Simulation summary

Compound  Symmetry  Case  expt.  Method  Volume [A^3/atom]
orthorhombic HfSnO4  #65  -  -  SevenNet-l3i5 (machine-learned potential)  13
B2NSb  P-6m2  -  -  DFT (LDA)  15
orthorhombic Zn4STe2Se  #25  -  -  MACE-MPA-0 (machine-learned potential)  26
Al4PAs3  Pmm2  -  -  PET-MAD-S 1.6+D3(BJ) (machine-learned potential)  22
monoclinic WV3O8  #12  -  -  DFT (r2SCAN)  10
rock-salt ZnTe  Fm-3m  -  ZnTe (F-43m): volume 28.22 Å³/atom (diffraction)  DFT (LDA)  22
KH  Fm-3m  -  volume 23.15 Å³/atom (diffraction)  PET-MAD-S 1.6 (machine-learned potential)  22
tetragonal Mn3Fe3Ni4  #123  +3.6% uniaxial strain along [110]  -  PET-OMat-S (machine-learned potential)  11